Relaxed structures from a DFT study of Cr on Zr's site in HfZrO4 (Cmmm)

They can include metastable forms and reference structures, such as a clean host or a free molecule. Learned potentials proposed many of the starting structures, and made any amorphous part.

A periodic cell (CrHf24O96Zr23, charge -2, atomic moments summing to 3.5 μB), relaxed in r2SCAN:
144
Lattice="-13.71 0 0 -6.855 -6.8707 9.7154 -6.855 6.8707 9.7154" pbc="T T T"
Hf -13.666 0 0.008
O -11.646 0.001 0.01
O -8.928 0 0.024
Hf -6.904 0 0.011
O -4.776 0 0
O -2.083 0 -0.001
Cr -10.282 0 1.62
Zr -3.427 0 1.619
O -15.789 0 3.238
Hf -13.662 0 3.227
O -11.637 0 3.216
O -8.919 0 3.229
Hf -6.898 0 3.23
O -4.772 0 3.239
Zr -10.279 0 4.747
Zr -3.425 0 4.843
Zr -13.711 -3.435 4.857
Zr -6.853 -3.435 4.857
O -10.283 -2.117 4.858
O -3.427 -2.116 4.857
O -13.712 -1.327 4.854
O -6.848 -1.328 4.857
O -13.711 1.327 4.855
O -6.849 1.328 4.857
O -10.283 2.117 4.858
O -3.427 2.116 4.857
Zr -13.711 3.435 4.857
Zr -6.853 3.435 4.857
Hf -17.137 -3.429 6.499
O -15.054 -3.435 6.479
O -12.365 -3.436 6.475
Hf -10.283 -3.441 6.455
O -8.2 -3.435 6.474
O -5.51 -3.436 6.48
O -15.786 0 6.473
Hf -13.698 0 6.468
O -11.632 0 6.463
O -8.932 0 6.465
Hf -6.865 0 6.469
O -4.777 0 6.473
Hf -17.137 3.43 6.499
O -15.055 3.436 6.479
O -12.365 3.435 6.475
Hf -10.283 3.441 6.455
O -8.2 3.435 6.474
O -5.51 3.436 6.48
O -13.709 -5.544 8.099
O -6.862 -5.543 8.097
O -17.137 -4.754 8.096
O -10.283 -4.755 8.097
Zr -13.709 -3.436 8.097
Zr -6.857 -3.436 8.097
O -17.138 -2.105 8.088
O -10.283 -2.114 8.091
O -13.705 -1.322 8.093
O -6.859 -1.322 8.093
Zr -17.137 0 8.09
Zr -10.283 0 8.051
O -13.706 1.323 8.093
O -6.859 1.323 8.093
O -17.137 2.105 8.088
O -10.282 2.114 8.091
Zr -13.709 3.436 8.097
Zr -6.857 3.436 8.097
O -17.137 4.753 8.096
O -10.283 4.755 8.097
O -13.709 5.544 8.099
O -6.861 5.543 8.097
O -19.228 -3.425 9.71
O -15.047 -3.423 9.71
O -12.363 -3.428 9.716
Hf -10.283 -3.432 9.709
O -8.203 -3.427 9.716
O -18.49 0 9.712
O -15.785 0 9.713
Hf -13.705 0 9.712
O -11.627 0 9.71
O -8.938 0 9.71
Hf -6.86 0 9.712
O -19.228 3.424 9.71
O -15.048 3.423 9.71
O -12.363 3.428 9.716
Hf -10.283 3.433 9.709
O -8.203 3.428 9.716
Hf -17.138 -3.47 9.752
Hf -17.138 3.469 9.752
O -20.584 -5.54 11.334
O -13.692 -5.54 11.335
O -10.282 -4.751 11.335
O -17.137 -4.697 11.335
Zr -20.558 -3.439 11.335
Zr -13.718 -3.439 11.335
O -17.138 -2.088 11.335
O -10.283 -2.111 11.335
O -20.57 -1.322 11.335
O -13.705 -1.322 11.335
Zr -17.137 0 11.335
Zr -10.283 0 11.335
O -20.57 1.322 11.335
O -13.705 1.322 11.335
O -17.137 2.088 11.335
O -10.282 2.112 11.335
Zr -20.557 3.439 11.334
Zr -13.717 3.439 11.335
O -17.138 4.697 11.334
O -10.283 4.751 11.335
O -20.583 5.54 11.334
O -13.691 5.54 11.335
Hf -17.137 -3.47 12.918
Hf -17.137 3.47 12.917
O -21.912 -3.428 12.953
O -19.227 -3.423 12.959
O -15.047 -3.424 12.959
O -12.362 -3.427 12.953
Hf -10.282 -3.432 12.961
O -22.648 0 12.959
Hf -20.57 0 12.957
O -18.49 0 12.957
O -15.785 0 12.957
Hf -13.705 0 12.957
O -11.627 0 12.96
O -21.912 3.428 12.953
O -19.227 3.423 12.959
O -15.047 3.425 12.959
O -12.362 3.427 12.953
Hf -10.282 3.432 12.961
O -23.993 -2.114 14.579
O -17.138 -2.105 14.581
O -20.569 -1.323 14.576
O -13.706 -1.323 14.576
Zr -23.992 0 14.618
Zr -17.138 0 14.58
O -20.57 1.323 14.576
O -13.706 1.323 14.576
O -23.992 2.114 14.579
O -17.137 2.105 14.581
O -22.644 0 16.207
Hf -20.578 0 16.201
O -18.489 0 16.196
O -15.788 0 16.197
Hf -13.7 0 16.2
O -11.633 0 16.205
Zr -17.14 0 17.826
Zr -23.996 0 17.923

A periodic cell (CrHf24O96Zr23, charge -1, atomic moments summing to 2.7 μB), relaxed in r2SCAN with forces of up to 0.12 eV/Å left:
144
Lattice="-13.71 0 0 -6.855 -6.8707 9.7154 -6.855 6.8707 9.7154" pbc="T T T"
Hf -13.67 -0.001 0.012
Hf -6.897 -0.001 0.013
O -4.775 -0.001 0.001
O -2.08 -0.001 0.001
O -11.615 -0.003 0.076
O -8.951 -0.004 0.077
Cr -10.283 -0.006 1.62
Zr -3.427 -0.001 1.619
O -15.79 -0.001 3.238
Hf -13.669 -0.001 3.226
O -11.614 -0.003 3.161
O -8.95 -0.003 3.164
Hf -6.895 -0.001 3.227
O -4.774 -0.001 3.238
Zr -10.283 -0.001 4.757
Zr -3.427 -0.001 4.843
Zr -13.709 -3.436 4.858
Zr -6.855 -3.436 4.858
O -10.284 -2.111 4.859
O -3.428 -2.115 4.858
O -13.698 -1.326 4.855
O -6.865 -1.326 4.855
O -13.697 1.324 4.854
O -6.866 1.324 4.855
O -10.283 2.11 4.858
O -3.427 2.113 4.858
Zr -13.71 3.435 4.858
Zr -6.855 3.435 4.858
O -11.627 -0.001 6.444
O -8.938 -0.001 6.443
Hf -17.138 -3.426 6.491
O -15.055 -3.429 6.478
O -12.365 -3.444 6.476
Hf -10.283 -3.446 6.464
O -8.2 -3.443 6.476
O -5.51 -3.43 6.479
O -15.787 -0.001 6.474
Hf -13.7 -0.001 6.471
Hf -6.865 -0.001 6.471
O -4.777 0 6.474
Hf -17.138 3.424 6.491
O -15.055 3.427 6.478
O -12.365 3.442 6.476
Hf -10.283 3.444 6.464
O -8.2 3.441 6.476
O -5.51 3.428 6.479
O -13.722 -5.547 8.1
O -6.844 -5.547 8.1
O -17.137 -4.761 8.096
O -10.283 -4.757 8.096
Zr -13.71 -3.436 8.097
Zr -6.855 -3.436 8.097
O -17.138 -2.117 8.109
O -10.283 -2.114 8.084
O -13.706 -1.323 8.094
O -6.859 -1.323 8.094
Zr -17.138 -0.001 8.092
Zr -10.282 -0.001 8.057
O -13.706 1.322 8.094
O -6.859 1.322 8.094
O -17.138 2.116 8.111
O -10.282 2.112 8.084
Zr -13.711 3.434 8.097
Zr -6.855 3.434 8.097
O -17.137 4.759 8.096
O -10.283 4.755 8.096
O -13.721 5.545 8.1
O -6.845 5.545 8.1
Hf -17.138 -3.488 9.742
O -19.225 -3.438 9.716
O -15.05 -3.437 9.716
O -12.363 -3.429 9.712
Hf -10.283 -3.43 9.71
O -8.203 -3.428 9.712
O -18.486 0 9.718
O -15.789 0 9.718
Hf -13.703 -0.001 9.713
O -11.624 -0.001 9.705
O -8.94 -0.001 9.705
Hf -6.862 -0.001 9.713
O -19.225 3.437 9.716
O -15.05 3.437 9.716
O -12.363 3.426 9.712
Hf -10.283 3.428 9.71
O -8.203 3.427 9.712
Hf -17.137 3.486 9.741
O -20.589 -5.543 11.335
O -13.687 -5.543 11.335
O -17.137 -4.811 11.335
O -10.282 -4.75 11.335
Zr -20.568 -3.439 11.335
Zr -13.707 -3.439 11.335
O -17.138 -2.13 11.335
O -10.283 -2.111 11.335
O -20.571 -1.322 11.335
O -13.704 -1.322 11.335
Zr -17.137 0 11.335
Zr -10.282 -0.001 11.335
O -20.571 1.321 11.335
O -13.704 1.321 11.335
O -17.137 2.132 11.335
O -10.282 2.109 11.335
Zr -20.568 3.437 11.335
Zr -13.707 3.437 11.335
O -10.283 4.748 11.335
O -17.138 4.814 11.335
O -20.59 5.541 11.335
O -13.685 5.541 11.335
Hf -17.138 -3.488 12.929
Hf -17.138 3.487 12.93
O -21.913 -3.428 12.958
O -19.225 -3.437 12.954
O -15.05 -3.438 12.954
O -12.362 -3.428 12.958
Hf -10.283 -3.43 12.96
O -22.65 -0.001 12.965
Hf -20.572 -0.001 12.956
O -18.486 0 12.952
O -15.789 0 12.952
Hf -13.704 -0.001 12.956
O -11.625 -0.001 12.965
O -21.913 3.426 12.958
O -19.225 3.436 12.954
O -15.05 3.437 12.954
O -12.362 3.426 12.958
Hf -10.283 3.428 12.96
O -23.993 -2.114 14.586
O -17.138 -2.116 14.561
O -20.569 -1.323 14.576
O -13.706 -1.323 14.576
Zr -23.993 -0.001 14.614
Zr -17.137 -0.001 14.578
O -20.57 1.322 14.576
O -13.706 1.322 14.576
O -23.993 2.112 14.586
O -17.137 2.116 14.56
O -22.648 -0.001 16.225
Hf -20.576 -0.001 16.199
O -18.488 0 16.196
O -15.788 0 16.196
Hf -13.7 -0.001 16.199
O -11.627 -0.001 16.226
Zr -17.138 -0.001 17.827
Zr -23.993 -0.001 17.914

A periodic cell (CrHf24O96Zr23, charge +1, atomic moments summing to 1 μB), relaxed in r2SCAN with forces of up to 0.13 eV/Å left:
144
Lattice="-13.71 0 0 -6.855 -6.8707 9.7154 -6.855 6.8707 9.7154" pbc="T T T"
Hf -13.702 -0.005 0.024
Hf -6.868 -0.005 0.024
O -11.548 -0.024 0.207
O -9.017 -0.026 0.201
Cr -10.287 -0.22 1.624
Zr -3.431 -0.017 1.618
O -11.545 -0.027 3.028
O -9.02 -0.026 3.034
O -15.781 -0.013 3.237
Hf -13.707 -0.005 3.215
Hf -6.864 -0.005 3.215
O -4.786 -0.013 3.238
O -10.283 -2.128 4.836
O -13.662 -1.325 4.832
O -6.903 -1.326 4.833
Zr -10.28 -0.022 4.804
O -13.665 1.309 4.835
O -6.902 1.309 4.836
O -10.283 2.067 4.848
O -17.139 -2.128 4.864
Zr -3.429 -0.014 4.856
O -3.428 2.102 4.858
Zr -13.705 3.432 4.853
Zr -6.861 3.432 4.853
O -11.615 -0.021 6.427
O -8.95 -0.022 6.427
Hf -17.138 3.435 6.45
O -12.362 -3.453 6.48
O -8.204 -3.453 6.48
Hf -17.138 -3.449 6.485
O -15.055 -3.434 6.472
Hf -10.283 -3.436 6.506
O -5.51 -3.435 6.472
O -15.787 -0.02 6.469
Hf -13.701 -0.008 6.466
Hf -6.864 -0.008 6.466
O -4.779 -0.019 6.47
O -15.059 3.417 6.476
O -12.365 3.435 6.483
Hf -10.283 3.422 6.471
O -8.201 3.436 6.483
O -5.507 3.417 6.476
O -13.756 -5.562 8.119
O -6.81 -5.562 8.12
O -17.139 -4.803 8.107
O -10.283 -4.768 8.097
Zr -13.715 -3.439 8.102
Zr -6.85 -3.439 8.102
O -17.138 -2.15 8.111
O -10.283 -2.12 8.097
O -13.702 -1.327 8.087
O -6.863 -1.328 8.087
Zr -17.137 -0.078 8.094
Zr -10.284 -0.004 8.078
O -13.705 1.314 8.087
O -6.861 1.314 8.087
O -17.137 2.088 8.084
O -10.283 2.097 8.087
Zr -13.712 3.426 8.094
Zr -6.854 3.426 8.094
O -17.139 4.742 8.118
O -10.283 4.742 8.091
O -13.757 5.545 8.122
O -6.809 5.545 8.123
Hf -17.138 3.336 9.645
O -19.221 -3.445 9.717
O -15.055 -3.444 9.716
O -12.364 -3.44 9.712
Hf -10.283 -3.446 9.725
O -8.202 -3.44 9.712
O -18.481 -0.002 9.715
O -15.794 -0.003 9.716
Hf -13.704 -0.009 9.713
O -11.624 -0.009 9.704
O -8.942 -0.009 9.704
Hf -6.862 -0.009 9.712
O -19.206 3.437 9.73
O -15.069 3.438 9.729
O -12.366 3.42 9.709
Hf -10.283 3.42 9.713
O -8.2 3.421 9.709
O -11.641 6.858 9.717
O -8.926 6.858 9.718
Hf -17.138 -3.534 9.757
O -20.586 -5.55 11.336
O -13.69 -5.55 11.336
O -17.137 -4.841 11.336
O -10.283 -4.772 11.336
Zr -20.564 -3.435 11.335
Zr -13.711 -3.435 11.335
O -17.138 -2.151 11.335
O -10.283 -2.122 11.335
O -20.568 -1.327 11.335
O -13.707 -1.327 11.335
Zr -17.138 -0.045 11.336
Zr -10.282 -0.008 11.337
O -20.571 1.312 11.335
O -13.705 1.312 11.335
O -17.138 2.139 11.335
O -10.283 2.101 11.336
Zr -20.577 3.421 11.335
Zr -13.698 3.421 11.335
O -10.283 4.743 11.335
O -17.137 4.93 11.333
O -20.586 5.533 11.336
O -13.69 5.533 11.336
Hf -17.138 -3.533 12.914
Hf -10.283 -3.446 12.947
O -19.206 3.438 12.941
O -15.07 3.438 12.941
O -21.912 -3.44 12.959
O -19.221 -3.445 12.954
O -15.055 -3.444 12.954
O -12.364 -3.44 12.959
O -22.651 -0.009 12.968
Hf -20.572 -0.009 12.958
O -18.481 -0.002 12.955
O -15.794 -0.003 12.955
Hf -13.704 -0.009 12.958
O -11.624 -0.009 12.967
Hf -17.138 3.335 13.025
O -21.91 3.421 12.962
O -12.366 3.42 12.962
Hf -10.283 3.42 12.958
O -17.138 -2.15 14.56
O -10.283 -2.12 14.575
O -20.572 -1.328 14.583
O -13.703 -1.328 14.583
Zr -17.137 -0.078 14.577
Zr -23.993 -0.004 14.597
O -20.57 1.314 14.583
O -13.705 1.314 14.583
O -23.993 2.098 14.584
O -17.138 2.088 14.586
Zr -20.563 3.425 14.577
Zr -13.712 3.425 14.577
O -22.66 -0.021 16.244
Hf -20.574 -0.008 16.205
O -18.488 -0.02 16.201
O -15.787 -0.02 16.201
Hf -13.7 -0.008 16.206
O -11.616 -0.021 16.244
Zr -17.138 -0.015 17.815
Zr -23.99 -0.022 17.874

A periodic cell (CrHf24O96Zr23, charge +2), relaxed in r2SCAN with forces of up to 0.30 eV/Å left:
144
Lattice="-13.71 0 0 -6.855 -6.8707 9.7154 -6.855 6.8707 9.7154" pbc="T T T"
Hf -6.836 0.001 0.027
O -2.109 0.01 0.012
Hf -0.119 0.006 0.015
O -11.545 0.035 0.303
O -9.07 0.022 0.32
Cr -10.38 0.214 1.549
Zr -3.503 0.015 1.64
O -11.5 0.018 2.928
O -8.998 0.03 3.068
O -15.795 0.008 3.223
Hf -13.774 0.005 3.213
Hf -6.909 0.006 3.218
O -4.797 0.013 3.252
O -10.295 -2.064 4.846
O -13.66 -1.308 4.816
O -6.899 -1.311 4.842
Zr -10.197 0.025 4.792
O -13.655 1.32 4.813
O -6.897 1.325 4.842
O -10.3 2.124 4.832
Zr -6.858 -3.433 4.853
O -3.432 -2.104 4.86
Zr -3.441 0.013 4.876
O -17.142 2.128 4.868
Hf -17.14 -3.435 6.441
O -11.605 0.02 6.41
O -8.943 0.019 6.421
O -15.064 -3.421 6.472
O -12.371 -3.447 6.485
Hf -10.287 -3.422 6.47
O -8.202 -3.442 6.484
O -5.506 -3.428 6.482
O -15.78 0.018 6.461
Hf -13.68 0.004 6.456
Hf -6.847 0.005 6.467
O -4.772 0.017 6.478
Hf -17.141 3.45 6.478
O -15.061 3.435 6.467
Hf -10.288 3.435 6.506
O -5.51 3.443 6.478
O -12.368 3.458 6.481
O -8.207 3.454 6.478
O -13.799 -5.554 8.129
O -6.808 -5.554 8.135
O -17.134 -4.76 8.139
O -10.287 -4.749 8.089
Zr -13.721 -3.424 8.093
Zr -6.855 -3.424 8.095
O -17.136 -2.093 8.08
O -10.285 -2.1 8.086
O -13.703 -1.315 8.08
O -6.859 -1.317 8.087
Zr -10.305 0.002 8.06
Zr -17.116 0.08 8.096
O -13.702 1.321 8.081
O -6.864 1.325 8.086
O -10.284 2.119 8.094
O -17.134 2.152 8.103
Zr -13.725 3.43 8.101
Zr -6.856 3.433 8.102
O -17.136 4.822 8.125
O -10.288 4.772 8.095
O -13.793 5.565 8.124
O -6.811 5.567 8.133
Hf -17.137 -3.322 9.643
O -11.662 -6.861 9.703
O -19.202 -3.444 9.731
O -15.076 -3.435 9.731
O -12.371 -3.429 9.704
Hf -10.286 -3.423 9.711
O -8.202 -3.432 9.71
O -18.477 0.001 9.708
O -15.794 -0.001 9.719
Hf -13.706 0.003 9.711
O -11.626 0.007 9.696
O -8.941 0.007 9.69
Hf -6.861 0.005 9.708
O -19.222 3.436 9.712
O -15.058 3.436 9.718
O -12.368 3.444 9.707
Hf -10.287 3.445 9.722
O -8.205 3.451 9.715
Hf -17.14 3.519 9.755
O -20.584 -5.54 11.328
O -13.693 -5.538 11.327
O -17.153 -4.933 11.338
O -10.296 -4.752 11.334
Zr -20.575 -3.415 11.334
Zr -13.704 -3.42 11.335
O -17.141 -2.143 11.336
O -10.283 -2.104 11.331
O -20.573 -1.314 11.333
O -13.706 -1.315 11.333
Zr -17.147 0.043 11.329
Zr -10.272 0.007 11.306
O -20.572 1.322 11.333
O -13.707 1.322 11.333
O -17.139 2.147 11.337
O -10.283 2.121 11.331
Zr -20.559 3.426 11.334
Zr -13.713 3.43 11.335
O -17.152 4.837 11.329
O -10.298 4.776 11.334
O -20.57 5.558 11.327
O -13.693 5.551 11.331
O -19.207 -3.436 12.938
O -15.073 -3.441 12.943
O -11.627 0.008 12.948
Hf -10.285 3.443 12.942
Hf -17.138 3.534 12.916
O -21.913 -3.43 12.958
O -12.368 -3.423 12.959
Hf -10.286 -3.422 12.953
Hf -17.139 -3.335 13.027
O -22.656 0.007 12.962
Hf -20.572 0.005 12.957
O -18.483 0.001 12.955
O -15.795 0 12.952
Hf -13.71 0.004 12.955
O -21.914 3.448 12.952
O -19.223 3.436 12.954
O -15.055 3.442 12.956
O -12.365 3.437 12.957
Zr -10.304 0.003 14.541
Zr -20.565 -3.425 14.574
Zr -13.711 -3.429 14.577
O -17.14 -2.09 14.584
O -10.289 -2.094 14.58
O -20.576 -1.314 14.585
O -13.695 -1.312 14.589
Zr -17.131 0.079 14.557
O -20.58 1.321 14.585
O -13.694 1.32 14.588
O -17.138 2.147 14.56
O -10.287 2.115 14.572
Zr -20.563 3.434 14.565
O -22.664 0.019 16.227
Hf -20.558 0.004 16.201
O -18.493 0.019 16.197
O -15.786 0.018 16.203
Hf -13.704 0.005 16.204
O -11.598 0.021 16.267
Zr -23.939 0.025 17.778
Zr -17.15 0.012 17.788

A periodic cell (CrHf12O48Zr11, charge +2), relaxed in HSE06 with forces of up to 0.25 eV/Å left:
72
Lattice="6.855 -6.8707 0 -6.855 -6.8707 0 0 0 -9.7154" pbc="T T T"
O -1.349 -10.294 -9.709
Hf 0.016 -6.855 -9.694
Hf 6.817 -6.856 -9.695
Hf -3.425 -3.509 -9.671
O 1.354 -3.42 -9.71
O -4.631 -6.89 -9.407
O -2.21 -6.891 -9.425
O -0.011 -12.4 -8.098
Zr 0.018 -10.292 -8.099
O 3.427 -8.969 -8.1
O -3.426 -8.805 -8.101
O 0.031 -8.187 -8.099
Cr -3.441 -7.124 -8.086
Zr 3.411 -6.904 -8.104
O 0.021 -5.526 -8.099
O -3.428 -4.778 -8.099
O 3.426 -4.733 -8.101
Zr -0.01 -3.422 -8.1
O -0.023 -1.314 -8.098
O -4.631 -6.892 -6.81
O -2.214 -6.89 -6.797
O -1.351 -10.294 -6.492
O 1.33 -10.282 -6.47
Hf 0.033 -6.855 -6.506
O 2.087 -6.854 -6.473
O 4.762 -6.852 -6.479
Hf 6.801 -6.855 -6.503
Hf -3.426 -3.508 -6.529
O -1.325 -3.409 -6.472
O 1.354 -3.421 -6.49
Hf 3.429 -3.537 -6.415
O 0.074 -12.412 -4.882
Zr 0.002 -10.287 -4.867
O -3.425 -8.951 -4.903
O 3.429 -8.995 -4.854
O -0.082 -8.168 -4.881
Zr -3.409 -6.871 -4.854
O -0.073 -5.54 -4.88
O -3.425 -4.818 -4.884
Zr 0.001 -3.417 -4.867
O 0.084 -1.297 -4.884
Zr 3.43 -6.937 -4.843
O 3.429 -4.769 -4.839
Hf -3.427 -10.269 -3.243
O -1.34 -10.313 -3.243
O 1.332 -10.276 -3.244
Hf -6.829 -6.854 -3.242
O -4.702 -6.88 -3.239
O -2.137 -6.88 -3.236
Hf -0.006 -6.853 -3.241
O 2.081 -6.88 -3.242
O 4.782 -6.881 -3.242
Hf -3.426 -3.437 -3.242
O -1.33 -3.405 -3.243
O 1.343 -3.442 -3.243
O 0.074 -12.412 -1.603
Zr 0.003 -10.288 -1.619
O -3.427 -8.955 -1.586
O 3.43 -8.995 -1.631
O -0.079 -8.169 -1.605
Zr -3.411 -6.871 -1.584
Zr 3.43 -6.936 -1.637
O -0.07 -5.54 -1.605
O -3.427 -4.815 -1.604
O 3.43 -4.768 -1.647
Zr 0.001 -3.417 -1.619
O 0.082 -1.297 -1.602
Hf 3.429 -3.534 -0.07
O 1.329 -10.283 -0.014
O 2.084 -6.854 -0.011
O 4.766 -6.853 -0.004
O -1.325 -3.411 -0.013

A periodic cell (CrHf12O48Zr11, charge +1, net moment 1 μB), relaxed in HSE06 with forces of up to 0.19 eV/Å left:
72
Lattice="6.855 -6.8707 0 -6.855 -6.8707 0 0 0 -9.7154" pbc="T T T"
O -1.35 -10.279 -9.71
Hf -6.838 -6.855 -9.699
Hf -0.021 -6.856 -9.698
Hf -3.426 -3.527 -9.679
O 1.354 -3.408 -9.71
O -4.669 -6.874 -9.509
O -2.182 -6.875 -9.516
O -0.026 -12.395 -8.1
Zr 0.013 -10.294 -8.101
O 3.429 -8.995 -8.1
O -3.424 -8.752 -8.101
O 0.025 -8.191 -8.099
Cr -3.431 -7.086 -8.091
Zr 3.424 -6.908 -8.102
O 0.028 -5.524 -8.1
O -3.425 -4.818 -8.1
O 3.429 -4.716 -8.1
Zr -0.009 -3.424 -8.101
O -0.023 -1.32 -8.1
O -4.665 -6.876 -6.694
O -2.186 -6.874 -6.687
Hf 0.011 -13.726 -6.502
O -1.35 -10.279 -6.49
O 1.329 -10.3 -6.474
Hf -0.015 -6.855 -6.502
O 2.085 -6.858 -6.48
O 4.771 -6.858 -6.481
Hf -3.426 -3.527 -6.521
O -1.325 -3.429 -6.474
O 1.354 -3.408 -6.49
Hf 3.43 -3.523 -6.414
O 0.056 -12.406 -4.876
Zr 0.004 -10.289 -4.864
O -3.426 -8.97 -4.884
O 3.429 -9 -4.867
O -0.057 -8.178 -4.877
Zr -3.422 -6.869 -4.892
Zr 3.429 -6.937 -4.859
O -0.053 -5.535 -4.875
O -3.426 -4.799 -4.862
O 3.429 -4.767 -4.851
Zr -0.001 -3.419 -4.864
O 0.061 -1.307 -4.878
Hf -3.426 -10.272 -3.241
O -1.339 -10.315 -3.242
O 1.332 -10.276 -3.242
Hf -6.831 -6.856 -3.242
O -4.727 -6.882 -3.241
O -2.124 -6.882 -3.24
Hf -0.017 -6.856 -3.242
O 2.085 -6.882 -3.243
O 4.774 -6.883 -3.243
Hf -3.426 -3.434 -3.241
O -1.328 -3.406 -3.242
O 1.342 -3.444 -3.243
O 0.055 -12.405 -1.609
Zr 0.004 -10.289 -1.62
O -3.427 -8.97 -1.601
O 3.43 -9 -1.617
O -0.056 -8.178 -1.609
Zr -3.423 -6.869 -1.572
Zr 3.43 -6.937 -1.624
O -0.051 -5.535 -1.61
O -3.427 -4.799 -1.622
O 3.43 -4.767 -1.634
Zr 0 -3.419 -1.62
O 0.06 -1.308 -1.608
Hf 3.429 -3.522 -0.071
O 1.329 -10.3 -0.01
O 2.086 -6.858 -0.005
O 4.772 -6.858 -0.003
O -1.326 -3.429 -0.01

A periodic cell (CrHf12O48Zr11, net moment 2 μB), relaxed in HSE06 with forces of up to 0.11 eV/Å left:
72
Lattice="6.855 -6.8707 0 -6.855 -6.8707 0 0 0 -9.7154" pbc="T T T"
Hf -6.823 -6.871 -9.711
Hf -0.043 -6.87 -9.705
Hf -3.434 -3.501 -9.714
O -4.724 -6.877 -9.628
O -2.163 -6.872 -9.585
O -0.025 -12.406 -8.111
Zr -0.003 -10.306 -8.107
O 3.423 -9.026 -8.108
O -3.431 -8.817 -8.107
O 0.017 -8.206 -8.105
Cr -3.436 -6.894 -8.102
Zr 3.421 -6.877 -8.107
O 0.016 -5.535 -8.104
O -3.43 -4.907 -8.107
O 3.423 -4.715 -8.108
Zr -0.005 -3.436 -8.107
O -0.027 -1.335 -8.11
O -4.701 -6.871 -6.634
O -2.141 -6.877 -6.583
Hf -3.428 -10.261 -6.49
O -1.339 -10.283 -6.488
O 1.333 -10.327 -6.491
Hf -6.826 -6.87 -6.51
Hf -0.046 -6.871 -6.502
O 2.084 -6.871 -6.494
O 4.767 -6.871 -6.495
Hf -3.429 -3.5 -6.499
O -1.337 -3.456 -6.486
O 1.335 -3.412 -6.493
O 0.035 -12.416 -4.884
Zr 0.002 -10.305 -4.872
O -3.441 -8.966 -4.858
O 3.423 -8.995 -4.891
O -0.027 -8.198 -4.874
Zr -3.418 -6.873 -4.905
Zr 3.42 -6.879 -4.88
O -0.029 -5.543 -4.876
O -3.441 -4.781 -4.858
O 3.423 -4.749 -4.893
Zr 0.001 -3.435 -4.871
O 0.035 -1.324 -4.883
O -1.337 -10.327 -3.254
Hf -6.84 -6.87 -3.253
O -2.107 -6.873 -3.255
O 4.759 -6.871 -3.252
O -1.337 -3.415 -3.254
O 1.328 -10.286 -3.245
Hf 3.423 -10.293 -3.249
O -4.757 -6.873 -3.244
Hf -0.024 -6.87 -3.247
O 2.087 -6.871 -3.248
O 1.329 -3.457 -3.246
Hf 3.424 -3.45 -3.249
O 0.019 -12.415 -1.625
Zr -0.01 -10.307 -1.628
O -3.423 -8.966 -1.641
O 3.423 -8.995 -1.608
O -0.042 -8.195 -1.618
Zr -3.447 -6.873 -1.582
Zr 3.426 -6.879 -1.621
O -0.042 -5.545 -1.617
O -3.424 -4.781 -1.641
O 3.423 -4.749 -1.606
Zr -0.01 -3.433 -1.629
O 0.018 -1.326 -1.626
Hf -3.435 -10.261 -0.008
O -1.343 -10.283 -0.006
O 1.329 -10.327 -0.013
O 2.079 -6.871 -0.006
O 4.762 -6.871 -0.005
O -1.341 -3.456 -0.009
O 1.331 -3.413 -0.011

A periodic cell (CrHf12O48Zr11, charge -1, net moment 3 μB), relaxed in HSE06 with forces of up to 0.11 eV/Å left:
72
Lattice="6.855 -6.8707 0 -6.855 -6.8707 0 0 0 -9.7154" pbc="T T T"
Hf -3.432 -10.247 -9.705
Hf -6.808 -6.872 -9.714
O -4.744 -6.875 -9.675
O -2.122 -6.875 -9.672
Hf -0.059 -6.872 -9.713
Hf -3.432 -3.499 -9.703
O -0.02 -12.406 -8.108
Zr -0.004 -10.307 -8.107
O 3.423 -9.003 -8.107
O -3.432 -8.92 -8.107
O 0.013 -8.208 -8.107
Cr -3.433 -6.879 -8.106
Zr 3.423 -6.873 -8.107
O 0.011 -5.536 -8.107
O -3.432 -4.817 -8.107
O 3.423 -4.738 -8.107
Zr -0.005 -3.436 -8.107
O -0.022 -1.338 -8.108
O -1.335 -10.296 -6.485
O 1.326 -10.316 -6.486
Hf -3.432 -10.246 -6.509
Hf -6.805 -6.872 -6.501
O -4.741 -6.875 -6.545
O -2.121 -6.875 -6.538
Hf -0.058 -6.872 -6.5
O 2.081 -6.872 -6.493
O 4.766 -6.872 -6.492
Hf -3.432 -3.499 -6.51
O -1.335 -3.447 -6.485
O 1.326 -3.426 -6.486
O 0.014 -12.413 -4.873
Zr -0.003 -10.307 -4.872
O -3.435 -8.976 -4.854
O 3.423 -8.985 -4.881
O -0.018 -8.202 -4.871
Zr -3.432 -6.873 -4.919
Zr 3.424 -6.873 -4.884
O -0.02 -5.541 -4.872
O -3.435 -4.769 -4.856
O 3.423 -4.757 -4.884
Zr -0.003 -3.436 -4.872
O 0.012 -1.331 -4.872
O -1.336 -10.322 -3.251
O -2.095 -6.872 -3.253
O -1.336 -3.423 -3.251
O 1.327 -10.294 -3.249
Hf 3.423 -10.285 -3.249
Hf -6.839 -6.871 -3.25
O -4.769 -6.872 -3.247
Hf -0.025 -6.871 -3.25
O 2.087 -6.87 -3.249
O 4.759 -6.87 -3.25
O 1.327 -3.452 -3.248
Hf 3.423 -3.46 -3.25
O 0.01 -12.412 -1.627
Zr -0.006 -10.307 -1.628
O -3.43 -8.976 -1.644
O 3.423 -8.985 -1.618
O -0.021 -8.202 -1.628
Zr -3.433 -6.873 -1.577
Zr 3.422 -6.873 -1.616
O -0.022 -5.542 -1.627
O -3.43 -4.769 -1.643
O 3.423 -4.757 -1.615
Zr -0.006 -3.436 -1.628
O 0.009 -1.331 -1.628
O -1.335 -10.297 -0.013
O 1.326 -10.317 -0.014
O 2.08 -6.871 -0.006
O 4.765 -6.872 -0.007
O -1.335 -3.446 -0.013
O 1.326 -3.426 -0.014
